Simulation summary

DFT-r2SCAN predicts that CoCuS2 (I-42d, #122) has a density of 4.51 g/cm³, an energy above competing phases of 47 meV/atom, a cohesive energy of 4.04 eV/atom and a states at Fermi level of 0.82 per eV per atom. DFT-r2SCAN predicts that a (-212) slab of N8Zr7 (P-1, #2) (remark: on (−212), next to N and Zr) has a barrier to splitting adsorbed H2 in r2SCAN of 0.52 eV, a barrier to splitting gaseous H2 in r2SCAN of 0.39 eV, an energy of H2's fragments side by side in r2SCAN of -0.16 eV and a transition-state energy for splitting H2 in r2SCAN of 0.39 eV. r²SCAN+U predicts that hydrogen at an interstitial site in Al3Li3MgMnO8 (R-3m, #166) has a binding energy of one added H atom of -2.79 eV, a volume that one added H atom takes up of 4.5 Å³ and a change of the cell's net moment with one H atom added of 1 μB. r²SCAN+rVV10 predicts that Li2MgCl4 (P4122) has a bulk modulus of 34 GPa. DFT-r2SCAN predicts that AlFe6Si (Fm-3m, #225) has a largest atomic moment of 2.61 μB, a magnetisation of 1.81 T, a size of the spin polarisation at Fermi level of 29 % and a lead of parallel spins over the best other order of 140 meV per magnetic atom. Experimentally, Fe3Al0.5Si0.5 (alloy, Fm-3m) has a saturation moment per atom of 1.18 μB (spontaneous magnetisation at 300 K, vibrating sample magnetometer). an estimate of Ce³⁺'s light (PBEsol ΔSCF and a learned potential's force constants) gives Ba3Li8N12Si4Sr3 (P2, #3) an estimated Stokes shift of Ce³⁺ of 0.27 eV and an estimated width of each of Ce³⁺'s two emission bands at 300 K of 215 meV. DFT-r2SCAN predicts that CuGaS4SrZn (P3_1, #144) has a bulk modulus of 62 GPa. r²SCAN+D4 gives Al7Te8I3Cl2 (P1) a bulk modulus of 20 GPa. DFT-r2SCAN gives a neutral platinum vacancy defect in half-Heusler PtSnTh a change of the net moment by a vacancy of 0.00 μB. r²SCAN, harmonic gives N9Ra2Zr6 (P-31m, #162) a lowest optical phonon at Γ (negative if imaginary) by r2SCAN of 63 cm⁻¹, a highest phonon at Γ without the LO shift by r2SCAN of 586 cm⁻¹, a lowest phonon among the waves that double the cell (negative if imaginary) by r2SCAN of 33 cm⁻¹, a most imaginary phonon (negative, or 0 if there is none) by r2SCAN of 0 cm⁻¹, a top of the phonon spectrum by r2SCAN of 627 cm⁻¹ and a mean phonon frequency by r2SCAN of 321 cm⁻¹. DFT-r2SCAN gives Al4HgMg9Se16 (C2, #5) a volume of 26.1 Å³/atom. DFT-r2SCAN gives Ca3GaO (Imma, #74) a net moment of 0.00 μB/atom.